Calculated properties

Calculations on the zinc cadmium tin oxide ZnCdSn2O6 (space group R3) with DFT (PBEsol) yield a volume of 11.9 Å³ per atom.
Calculations on the zirconium titanium niobium nitride Zr4TiNbN6 (space group P3m1) with DFT (PBEsol) yield a volume of 11.2 Å³ per atom.
Calculations on KHO (space group Cmc21) with DFT (LDA) yield a volume of 12.2 Å³ per atom. Measurements on KHO (P21/c) find a volume of 14.04 Å³/atom (diffraction).
With rVV10, we obtain for Zr4TeSe3 (space group I4mm) a volume of 23.0 Å³ per atom.